## Sb4Te4I3Cl (Cm)
PET-OMat-S+D3(BJ) (machine-learned potential) results
formation enthalpy: -0.43 eV per atom

## monoclinic PtAu<sub>3</sub> (C2/m, #12), -1.2% equibiaxial strain in (001)
SevenNet-l3i5 (machine-learned potential) results
softest optical mode frequency at q = 0 (negative if unstable): 56.87 cm-1

## wurtzite-derived Mg<sub>2</sub>PN<sub>3</sub>
PET-MAD-S 1.6 (machine-learned potential) results
mean atomic volume: 10.8 Å3/atom
experiment: volume 10.87 Å³/atom (diffraction)

## tetragonal CaMn<sub>2</sub>Sn<sub>2</sub> (I4/mmm, #139)
HSE06 hybrid DFT results
v<sub>t</sub> (polycrystal): 2.165 km/s
Debye characteristic temperature from elastic data: 246.4 K

## orthorhombic MgCuPdAu (Pmmm, #47)
r2SCAN meta-GGA results
formation enthalpy: -0.46 eV per atom

## cubic PtSi (Pm-3m, #221), fixed RuSi cell
rev-vdW-DF2 results
remark: without LO-TO splitting
maximum zone-center phonon frequency (no LO-TO splitting): 226 cm-1

## SrYPt2 (Amm2)
PET-MAD-S 1.6 (machine-learned potential) results
G<sub>VRH</sub>: 28.65 GPa
aggregate Young's modulus Y (VRH): 75.20 GPa
Hill-averaged Poisson ratio: 0.313
aggregate compressional wave velocity V<sub>P</sub>: 3.276 km/s
v<sub>t</sub> (polycrystal): 1.711 km/s
Debye characteristic temperature from elastic data: 197.4 K

## rock-salt HfN, [110], [001] shear strain component = +5.4%
SG4 results
softest optical mode frequency at q = 0 (negative if unstable): 509.4 cm-1

## monoclinic Cs<sub>4</sub>Sn<sub>4</sub>BrCl<sub>11</sub> (Pm, #6)
r²SCAN+D3(BJ) results
remark: doubtful
hole eff. mass (directional harmonic avg.): 2.976 m₀

## rhombohedral Sr<sub>2</sub>Mg<sub>3</sub>Ga (R-3m, #166)
HSE06 hybrid DFT results
mean atomic volume: 29.0 Å3/atom

## RbCl2F (P4/mmm)
BEEF-vdW results
remark: doubtful
hole eff. mass (directional harmonic avg.): 2.860 m₀

## 3R-AgAlO<sub>2</sub>
PET-OMAD-S (machine-learned potential) results
mean atomic volume: 11.0 Å3/atom
experiment: AgAlO2 (P63/mmc): volume 11.09 Å³/atom (diffraction)

## YZr2Al6 (P6/mmm)
r2SCAN meta-GGA results
formation enthalpy: -0.51 eV per atom

## monoclinic AuPS<sub>2</sub> (Pm, #6), -1% equibiaxial strain in (100)
r²SCAN+D4 results
mean atomic volume: 21.9 Å3/atom

## Mg2Zn4Se3Te3 (P3m1)
PET-OMAD-S (machine-learned potential) results
formation enthalpy: -0.66 eV per atom

## orthorhombic LaLu<sub>3</sub>O<sub>6</sub> (Pmn2<sub>1</sub>, #31)
r2SCAN meta-GGA results
mean atomic volume: 13.0 Å3/atom

## orthorhombic ordered Si<sub>0.5</sub>Ge<sub>0.5</sub> (Imm2, #44), P = 2 GPa
HSE06 hybrid DFT results
calculated E<sub>g</sub>: 0.56 eV
experiment: Si0.5Ge0.5 (alloy, amorphous): optical gap 1.45 eV (film, hydrogenated a-Si,Ge:H, about 50 at.% Ge, glow discharge, Tauc plot)

## triclinic Pb<sub>4</sub>CdHgS<sub>4</sub>Se<sub>2</sub> (P1, #1)
r2SCAN meta-GGA results
mean atomic volume: 27.3 Å3/atom

## monoclinic Na<sub>2</sub>Li<sub>2</sub>Zn<sub>2</sub>Se<sub>3</sub>S (Cm, #8)
DFT (PBEsol) results
ρ: 3.842 g/cm³
mean NN distance: 2.527 Å
a-axis lattice constant: 15.60 Å
b: 4.057 Å
length of lattice vector c: 7.027 Å
∠(a, c) of the conventional cell: 116.7 degrees

## trigonal Mg<sub>5</sub>ZnS<sub>2</sub>Te<sub>4</sub> (P3m1, #156)
HSEsol results
softest optical mode frequency at q = 0 (negative if unstable): 23.66 cm-1

## CdGe2Cl6 (C2/m)
r²SCAN+rVV10 results
formation enthalpy: -1.07 eV per atom

## rhombohedral CdB<sub>2</sub>TiO<sub>6</sub> (R-3, #148)
revPBE0 results
mean atomic volume: 10.3 Å3/atom

## tetragonal TiAu<sub>4</sub> (I4/mmm, #139)
PET-OMAD-S (machine-learned potential) results
remark: without LO-TO splitting
maximum zone-center phonon frequency (no LO-TO splitting): 213 cm-1

## monoclinic K<sub>2</sub>HgSiSSe<sub>3</sub> (Cm, #8)
PET-MAD-S 1.6 (machine-learned potential) results
remark: without LO-TO splitting
maximum zone-center phonon frequency (no LO-TO splitting): 491 cm-1